Crystal & Symmetry & Case & measured & Method & Remark & Result \\
\hline
Nd2Fe15Co2 & R-3m & - & - & r2SCAN & - & atomic volume 14.1 Å³/atom \\
β-CrHgO$_4$ & - & - & CrHgO4 (monoclinic): density = 6.06 g/cm³ (298 K) & r2SCAN & - & density ρ 5.84 g/cm3; decomposition energy (negative if stable) -19 meV atom⁻¹; cohesion energy 3.85 eV atom⁻¹ \\
CuCo$_4$Ti$_3$ (11-20) surface & R-3m & - & - & r2SCAN & - & E$_{vac}$ − E$_F$ 4.38 eV \\
Ca$_2$PF & Pmmn & - & - & r2SCAN & - & bulk modulus 60 GPa \\
RbErZnSe3 & Cmcm & - & - & r2SCAN & - & density ρ 5.41 g/cm3; decomposition energy (negative if stable) -11 meV atom⁻¹ \\
B$_2$S$_2$O$_9$ & C2 & - & - & HSE06+D3 & - & net spin moment 0.00 Bohr magnetons per atom \\
CuYBaTe$_3$ & Cmcm & - & - & strained cells' stresses (r2SCAN+rVV10) & - & longitudinal elastic constant supplied to AMSET 70 GPa \\
Zr$_4$BN & Cmmm & spin-orbit: if heavy & - & phonons alone in r2SCAN, at 300 K & - & phonon-limited electrical resistivity at room temperature (r2SCAN, including any spin-orbit correction) 41.49 μΩ-cm; r2SCAN electron mean free path at room temperature, including any spin-orbit correction 3.9 nm \\
MoTiN$_2$ & P-6m2 & - & - & r2SCAN & the magnetic order is undecided & net spin moment 0.08 Bohr magnetons per atom \\
Cd5Se4S & P3m1 & - & - & r2SCAN & - & calculated E$_{gap}$ 1.08 eV \\
tetragonal TiCaO$_3$ & - & - & - & MPB, on r2SCAN with the gap of HSE06 & - & smallest centre-to-centre separation of a waveguide pair at λ = 450 nm 587 nm \\
Cd2Ni3O8 & C2/m & - & - & r2SCAN+U & - & density ρ 6.29 g/cm3; decomposition energy (negative if stable) 35 meV atom⁻¹ \\
Sn$_2$Ca$_5$As$_6$ (100) surface & Pbam & terminated at a different atomic plane & - & r2SCAN+rVV10 & may be polar & specific surface energy 0.77 J/m2 \\
pseudowollastonite-type SrGeO$_3$ & - & - & - & r2SCAN+rVV10 & - & net spin moment 0.00 Bohr magnetons per atom \\
GdV6Sn6 & P6/mmm & - & - & r2SCAN & - & density ρ 7.83 g/cm3; decomposition energy (negative if stable) -14 meV atom⁻¹; cohesion energy 4.25 eV atom⁻¹; DOS(E$_F$) 0.45 per eV per atom \\
MnIn2F6 & P-1 & - & - & HSE06 & - & calculated lowest direct bandgap 3.81 eV; calculated E$_g$ (with SOC) 3.57 eV \\
Sn$_2$MnO$_6$ (210) surface & Pbcn & - & - & r2SCAN & - & specific surface energy 1.56 J/m2 \\
monoclinic Dy$_2$O$_3$ (40-1) surface & C2/m & - & - & r2SCAN+rVV10 & - & specific surface energy 1.46 J/m2 \\
Ga$_2$ZnGeN$_4$ & I-42m & - & - & r2SCAN+rVV10 & - & bulk modulus 196 GPa \\
RhEu$_2$H$_6$ & Fm-3m & - & - & r2SCAN & - & net spin moment 1.58 Bohr magnetons per atom \\
Bi$_2$Tl$_2$Sc$_5$ & Cmce & - & - & r2SCAN+rVV10 & the magnetic order is undecided & net spin moment 0.11 Bohr magnetons per atom \\
InScCa & P6$_3$/mmc & - & - & r2SCAN & - & shear modulus μ 37 GPa; modulus of elasticity in tension 88 GPa \\
La3ZnGaGe4 & Cm & - & - & phonons alone in r2SCAN, at 300 K & - & r2SCAN electron mean free path at room temperature, including any spin-orbit correction 9.6 nm; phonon-limited electrical resistivity at room temperature (r2SCAN, including any spin-orbit correction) 59.49 μΩ-cm \\
cubic perovskite MnSrO$_3$ & - & - & MnSrO3 (4H hexagonal perovskite, P63/mmc): band gap = 2.5 eV (film, UV-Vis transmission) & r2SCAN+U & - & calculated E$_{gap}$ 0.83 eV \\